Computed values

Within HSE, Ba2LaCl7 (C2/c) is found to have a calculated electronic band gap of 5.63 eV.
Within r²SCAN, Cs2SnF4 (cesium tin fluoride) (Fmm2, No. 42) is found to have a calculated electronic band gap of 3.87 eV.
Within GGA-PBEsol, LaAc2Bi3Te2 (I4/mmm) is found to have a calculated electronic band gap of 0.00 eV.
Within r²SCAN, LiAlS2 (R-3m) is found to have a calculated electronic band gap of 3.06 eV.
Within HSE, Be4WO7 (beryllium tungsten oxide) (F-43m, No. 216) is found to have a calculated electronic band gap of 4.06 eV.
Within r2SCAN+rVV10, α-lead difluoride is found to have a calculated electronic band gap of 4.64 eV. As measured, PbF2 (phase not stated) has a band gap of 5.8 eV (300 K).
Within HSE, LiLuO2 (lithium lutetium oxide) (I4_1/amd, No. 141) is found to have a calculated electronic band gap of 5.90 eV.
LiBiSe2 (lithium bismuth selenide) (I4_1/amd, No. 141) was studied in HSE, where its calculated electronic band gap equals 0.83 eV.
LiGaSi2N4 (Pc, No. 7) was studied in HSE, where its calculated electronic band gap equals 5.37 eV.
LiMgPt2 intermetallic (P6_3/mmc, No. 194) was studied in GGA-PBE, where its calculated electronic band gap equals 0.00 eV.
Hg2P2Se6 (R-3) was studied in HSE06+D3, where its calculated electronic band gap equals 1.70 eV.
TmOBr (R-3m) was studied in HSE (remark: 4f levels left out), where its calculated electronic band gap equals 4.96 eV.
Within HSE, Cs2Hg2BiSb (cesium mercury bismuth antimonide) (Imm2, No. 44) is found to have a calculated electronic band gap of 0.00 eV.
KCuAl2SeS3 (Ama2, No. 40) was studied in HSE, where its calculated electronic band gap equals 2.98 eV.
Within HSE, titanium nitride fluoride (P4/nmm, No. 129) is found to have a calculated electronic band gap of 0.00 eV.
Within DD-r2SCANH, calcium thiocyanate (P-4m2, No. 115) is found to have a calculated electronic band gap of 5.73 eV.
Within HSE, Ga7Sb5Se2I2 (Imm2, No. 44) is found to have a calculated electronic band gap of 0.87 eV.
Rb2Cd2O3 (rubidium cadmium oxide) (P2_1/c, No. 14) was studied in r²SCAN, where its calculated electronic band gap equals 1.09 eV.
BaGeO3 (P-1) was studied in r2SCAN+rVV10, where its calculated electronic band gap equals 4.03 eV.
calcium zinc oxysulfide (P6_3mc, No. 186) was studied in HSE, where its calculated electronic band gap equals 4.11 eV. In experiments on it, the band gap is 4.27 eV (powder, diffuse reflectance).
Pb2HgBr6 (lead mercury bromide) (R-3, No. 148) was studied in HSE, where its calculated electronic band gap equals 3.23 eV.
calcium zirconium hexafluoride (P4_2/m, No. 84) was studied in HSE, where its calculated electronic band gap equals 8.77 eV.
potassium metazirconate (C2/m, No. 12) was studied in r²SCAN, where its calculated electronic band gap equals 4.62 eV.
Within r2SCAN+rVV10, thallium tin triiodide (Cmcm, No. 63) is found to have a calculated electronic band gap of 1.69 eV.
Within r²SCAN, Ra3Pd2Ag3Tl (P-62m) is found to have a calculated electronic band gap of 0.00 eV.
CsLiHf2S5 (cesium lithium hafnium sulfide) (Cmcm, No. 63) was studied in HSE, where its calculated electronic band gap equals 2.42 eV.
CrVO4-type gallium orthophosphate was studied in HSE, where its calculated electronic band gap equals 5.33 eV. In the lab, GaPO4 (P3121) shows a band gap of 7.1 eV.
CsZrIBr6 (P-1, No. 2) was studied in HSE, where its calculated electronic band gap equals 2.54 eV.
Within HSE06 with spin-orbit coupling, AgSb2Se3Cl (C2/m, No. 12) is found to have a calculated electronic band gap of 1.52 eV.
cotunnite (PbCl2) (Pnma) was studied in r2SCAN+rVV10, where its calculated electronic band gap equals 4.25 eV. Experiment gives it a band gap of 4.86 eV (orthorhombic, 5 K, from n=1 and n=2 excitons, assumed hydrogenic, exciton series).
Hg3Sb2O6 (P-31m) was studied in r2SCAN+rVV10, where its calculated electronic band gap equals 1.05 eV.
karrooite (MgTi2O5) (Cmcm) was studied in r²SCAN, where its calculated electronic band gap equals 3.26 eV. Experiment gives it a band gap of 3.4 eV (pseudobrookite).